Calculated properties

Q: What does GW (G₀W₀@PBEsol) give for TiSi₂GeO₈ in P1̄ (pressurized to 8 GPa)?
A: The calculated band gap is 4.01 eV.

Experiment gives OsSi (P213) a band gap of 0.34 eV (direct).
Task: estimate the HSE06 result for FeSi-type osmium monosilicide in P2₁3.
Answer: calculated band gap 1.14 eV

Task: estimate the LDA result for ScGaIn₂N₄ in Pm (constrained to the In₂GaAlN₄ lattice).
Answer: harmonic average of the effective mass of holes over crystal directions 0.431 m_e

Q: What does rigid-ion Morse (force field) give for Co2CrFe3O8 in R-3m (-1.5% biaxial strain in the (0001) plane)?
A: The mean atomic volume is 10.2 A^3/atom.

Q: What does PBE give for Co₂GeSi in P2₁ (+1.8% [010]/[100] shear strain)?
A: The energy relative to the unstrained structure is 1.202 meV per atom and the τ is 1.848 GPa.

Task: estimate the PBE+D3(BJ) result for In₂SeS in R3m (pressurized to 2 GPa).
Answer: lowest Γ-point phonon frequency excluding acoustic modes (imaginary reported as negative) 43.30 cm-1

As measured, SnO (tetragonal, P4/nmm) has a formation enthalpy of -286 kJ/mol.
Q: What does r2SCAN+rVV10 give for SnO (tin monoxide) in Cmc2₁ (remark: doubtful: it includes the strain energy of another functional's geometry)?
A: The formation energy from the elements is -1.34 eV atom⁻¹.

Q: What does TPSS give for VTi₄N₅ in R3̄m (remark: doubtful: it includes the strain energy of another functional's geometry)?
A: The formation energy from the elements is -1.66 eV atom⁻¹.

Q: What does PBEsol give for Ba2InVO6 in P4/mmm?
A: The formation energy from the elements is -2.44 eV atom⁻¹.

Task: estimate the LDA result for MoGeSi in I4mm (+3% equibiaxial strain in (001)) (remark: doubtful).
Answer: near-Fermi-level density of states (DOS, window half-width ≈ 0.2 eV) 0.111 states/eV per atom

Q: What does PBE give for HfZrTi2N4 in Pmmm?
A: The distance from nitrogen to the furthest atom in its first coordination sphere is 2.244 angstrom.

Q: What does PET-MAD-S 1.6 (machine-learned potential) give for BiLiSe₂ in P4mm?
A: The mean atomic volume is 25.4 A^3/atom.

Task: estimate the LDA+SOC result for WTiN₂ in P6̄m2 (pressurized to 4 GPa).
Answer: average band velocity magnitude at E_F 2.291 10⁵ m/s

Task: estimate the r2SCAN result for B2 TiRu in Pm-3m (at 1.5 GPa).
Answer: near-Fermi-level density of states (DOS, window half-width ≈ 0.2 eV) 0.226 states/eV per atom and average band velocity magnitude at E_F 7.492 10⁵ m/s

Task: estimate the r2SCAN result for Zr₂MnO₅ in Cmcm.
Answer: highest spin magnetic moment among all atomic sites 4.540 μB

Task: estimate the MACE-MPA-0 (machine-learned potential) result for NaCl-type tin selenide (remark: without LO-TO splitting).
Answer: highest optical phonon frequency at Γ 38 cm-1

When TiAl (phase not stated) at ambient pressure is measured, the band gap is 0 eV (metallic, no gap).
Task: estimate the RPBE result for TiAl in P-6m2 (at 8 GPa).
Answer: calculated band gap 0.00 eV

Q: What does PBE give for TaWS₃Se in P3m1 (constrained to the WReS₃Se lattice)?
A: The near-Fermi-level density of states (DOS, window half-width ≈ 0.2 eV) is 0.405 states/eV per atom.

Task: estimate the SevenNet-l3i5+D3(BJ) (machine-learned potential) result for Ta₂YLaO₈ in P2 (+0.8% axial strain in the [001] direction).
Answer: mean atomic volume 13.1 A^3/atom

Experimentally, BaTiO3 (P4mm) has a band gap of 3.2 eV (undoped).
Task: estimate the PBEsol result for tetragonal barium titanate (constrained to the PbTiO₃ lattice).
Answer: calculated band gap 1.89 eV

Task: estimate the PBE result for AgCo7O8 in R-3m (-1.5% uniaxial strain along [0001]).
Answer: mean atomic volume 9.8 A^3/atom

Q: What does SevenNet-0 (machine-learned potential) give for NbZrHf₂O₈ in R3m?
A: The formation energy from the elements is -3.16 eV atom⁻¹.

Q: What does PBE give for CrRb₂F₆ in Fm3̄m (+3% equibiaxial strain in (001)) (remark: doubtful: the average over energy may be far from the value at the Fermi level itself, and can even change the other way)?
A: The near-Fermi-level density of states (DOS, window half-width ≈ 0.2 eV) is 0.822 states/eV per atom.

Q: What does LDA give for bismuth-II (remark: doubtful: it includes the strain energy of another functional's geometry)?
A: The total energy with respect to the Pm3̄m structure is -5.38 meV per atom.

Task: estimate the PBEsol result for InGaSe3 in R32.
Answer: density ρ 5.989 g/cc, mean distance to the closest neighbouring atom 2.613 angstrom, unit cell dimension a 6.711 angstrom, length of lattice vector c 17.98 angstrom and mean bond length between the Se site and its 4 nearest neighbours 2.682 angstrom

Q: What does PBE give for CoMoGe in P6̄2m?
A: The net magnetization is 0.44 μB per atom.

Q: What does PBEsol give for LaFe3B4O12 in R32 (+1.5% biaxial strain in the (0001) plane, other dimensions held) (remark: not the ground state)?
A: The highest spin magnetic moment among all atomic sites is 4.059 μB, the energy relative to the unstrained structure is 6.142 meV per atom and the mean in-plane stress σ_∥ (positive = tensile) is 6.739 GPa.

Q: What does PBE give for Cd₂Ca in P6₃/mmc?
A: The calculated band gap is 0.00 eV.

Q: What does LDA give for ZnBi in Pbca?
A: The near-Fermi-level density of states (DOS, window half-width ≈ 0.4 eV) is 0.134 states/eV per atom.

Task: estimate the PET-OMat-S (machine-learned potential) result for Co₇Mn in P4/mmm (+2.4% equibiaxial strain in (001)).
Answer: mean atomic volume 11.3 A^3/atom

Q: What does PET-OMAD-S (machine-learned potential) give for K₅Cl₄I in P4/mmm?
A: The lowest Γ-point phonon frequency excluding acoustic modes (imaginary reported as negative) is 39.12 cm-1.

Measurements on unstrained FeF2 (P42/mnm) find an ordered moment of 4.05 μB (for Fe, at a low temperature).
Task: estimate the WC result for rutile-type iron(II) fluoride (+2% axial strain in the [100] direction).
Answer: highest spin magnetic moment among all atomic sites 3.486 μB, energy relative to the unstrained structure 0.421 meV per atom and uniaxial tensile stress (negative in compression) 0.838 GPa